Calculated properties

monoclinic Pt2Bi3As (space group P21, No. 4) was studied in PBEsol, where its cell volume per atom equals 23 Å³ per atom.
hexagonal ordered KCd0.5Zn0.5As (space group P-6m2, No. 187) was studied in PET-OMat-S (machine-learned potential), where its cell volume per atom equals 30 Å³ per atom.
wurtzite AlN (uniaxially strained by -0.8% along [0001]) was studied in PET-OMat-S (machine-learned potential), where its cell volume per atom equals 11 Å³ per atom. Experiment gives unstrained AlN (P63mc) a volume of 10.43 Å³/atom (diffraction).
Within PBE+D3(BJ), TiReS3Te (space group P3m1) is found to have a cell volume per atom of 20 Å³ per atom.
Within MACE-MPA-0 (machine-learned potential), orthorhombic Sc2AuZnGe2 (space group Pmm2, No. 25) is found to have a cell volume per atom of 18 Å³ per atom.
rhombohedral Bi2AlFeO6 (space group R3, No. 146) (uniaxially strained by -3% along [0001]) was studied in WC (remark: not the ground state), where its cell volume per atom equals 12 Å³ per atom.
Within vdW-DF-cx, Co6PtNi (space group P4/mmm) is found to have a cell volume per atom of 11 Å³ per atom.
cubic MnPtAs (space group F-43m, No. 216) was studied in PBE, where its cell volume per atom equals 18 Å³ per atom.
CuZnS2 (space group P3m1) (+1% biaxial strain in the (0001) plane) was studied in PBE, where its cell volume per atom equals 19 Å³ per atom.
tetragonal EuPb3 (space group P4/mmm, No. 123) was studied in MACE-MPA-0 (machine-learned potential), where its cell volume per atom equals 31 Å³ per atom. In experiments on EuPb3 (Pm-3m), the volume is 29.74 Å³/atom (diffraction).
tetragonal RuNi2Si6 (space group I4/mmm, No. 139) was studied in SevenNet-l3i5 (machine-learned potential), where its cell volume per atom equals 14 Å³ per atom.
Within AM05, trigonal NbMoCSi (space group P3m1, No. 156) (P3m1 atomic arrangement with 14% mixed pairs) is found to have a cell volume per atom of 13 Å³ per atom.
tetragonal SrLaCuO4 (space group I4mm, No. 107) (ε_biax = +1.5% in the (001) plane) was studied in PBEsol, where its cell volume per atom equals 13 Å³ per atom.
Within PET-OMat-S (machine-learned potential), monoclinic MgMnSeTe (space group Pm, No. 6) is found to have a cell volume per atom of 23 Å³ per atom.
Within LDA, tetragonal CuSnO2 (space group P4mm, No. 99) (ε_biax = +1.5% in the (001) plane) is found to have a cell volume per atom of 15 Å³ per atom.
Within PBEsol, orthorhombic In2GaP3 (space group Imm2, No. 44) (uniaxially strained by +1.6% along [010]) is found to have a cell volume per atom of 24 Å³ per atom.
tetragonal Ni3Fe (space group I4/mmm, No. 139) was studied in PBE, where its cell volume per atom equals 11 Å³ per atom. In the lab, Ni3Fe (Pm-3m) shows a volume of 11.14 Å³/atom (diffraction).
orthorhombic NbTi2SnO8 (space group Imm2, No. 44) was studied in WC, where its cell volume per atom equals 11 Å³ per atom.
Within vdW-DF-cx, tetragonal LaFeSi (space group P4/nmm, No. 129) (uniaxially strained by -4.5% along [001]) is found to have a cell volume per atom of 19 Å³ per atom.
Within WC, orthorhombic FeCoPdNi (space group Pmmm, No. 47) is found to have a cell volume per atom of 12 Å³ per atom.
Within PET-OMat-S (machine-learned potential), monoclinic CoPtSi2 (space group Pm, No. 6) is found to have a cell volume per atom of 14 Å³ per atom.
Within r2SCAN, CdSc2Te4 (space group I-4) (-3% uniaxial strain along [001]) is found to have a cell volume per atom of 37 Å³ per atom.
rhombohedral ordered FeGe0.25Si0.75 (space group R3, No. 146) (ε_biax = +1% in the (0001) plane) was studied in PBE, where its cell volume per atom equals 12 Å³ per atom.
Within PBE, W2IrPt (space group Pmm2) is found to have a cell volume per atom of 15 Å³ per atom.